Simulation summary

[PBEsol+DMFT] ordered Mo0.5W0.5BO4 (space group #81), 2 + 2 superlattice: calculated bandgap = 0.0 eV
[rev-vdW-DF2] Mg3Cd3SeSTe4 (space group #8), 1 + 1 superlattice: calculated bandgap = 1.1 eV
[LDA] MnP-type nickel monosilicide (space group #62): calculated bandgap = 0.0 eV [experiment: band gap = 0 eV (a metal, no gap)]
[r²SCAN+D3(BJ)] TaNbCSe2, sheet: calculated bandgap = 0.0 eV
[rSCAN] SnPbO2 (space group #99), 1 + 1 superlattice: calculated bandgap = 0.8 eV
[HSEsol] Zr2Ti2Ag (space group #65), 1 + 1 superlattice: calculated bandgap = 0.0 eV
[BLYP] 3R-copper scandium oxide: calculated bandgap = 2.4 eV [experiment: optical gap = 3.88 eV (3-layer polytype, powder, UV-vis absorption spectra)]
[HSE06] ScIr2Ge (space group I4/mmm): calculated bandgap = 0.0 eV
[r²SCAN] Mg2RuCu (space group #123): calculated bandgap = 0.0 eV
[GGA-PBEsol] InAl2NP2 (space group P3m1): calculated bandgap = 0.0 eV
[HSE06] titanium(II) selenide (space group #187): calculated bandgap = 0.0 eV
[OFR2] Ta4WRu (space group #123): calculated bandgap = 0.0 eV
[HSE06] Sc2AsBi (space group #166): calculated bandgap = 0.0 eV
[HSE06] ordered Ba0.5Sr0.5O2 (space group #12), 1 + 1 superlattice (remark: doubtful: the cells may differ in a second way, such as a distortion that only some of them made, so their differences needn't come from the stated change): calculated bandgap = 4.1 eV
[evGW0@r²SCAN] ordered Mg0.5Cd0.5S (space group #122): calculated bandgap = 3.9 eV
[r²SCAN] Cs2AuCuTeSe (space group #8), 1 + 1 superlattice: calculated bandgap = 1.7 eV
[HSE06] hcp palladium (space group #194): calculated bandgap = 0.0 eV [experiment: Pd (Fm-3m): band gap = 0 eV (a metal, no gap)]
[r²SCAN] Nb3Ti2Mo2 (space group #166): calculated bandgap = 0.0 eV
[HSE06+D3] AlGaSe2Te (space group R3m) (remark: doubtful): calculated bandgap = 0.9 eV
[r²SCAN+D3(BJ)] Mo3WTe2S2Se4 (space group Pm), 2 + 2 superlattice (remark: doubtful: two programs disagree under rev-vdW-DF2): calculated bandgap = 0.6 eV
[HSE06+D3(BJ)] bismuth selenide chloride (space group #186): calculated bandgap = 1.9 eV
[r²SCAN] VPdAu (space group Pmmm), 1 + 1 superlattice: calculated bandgap = 0.0 eV
[HSE12s] aluminium diboride (space group #191): calculated bandgap = 0.0 eV
[HSE06] Cs4Cd4P2BiSb (space group #99), 2 + 2 superlattice (remark: doubtful: differences from other cells or methods may come from unequal k-meshes, smearings or other settings): calculated bandgap = 0.4 eV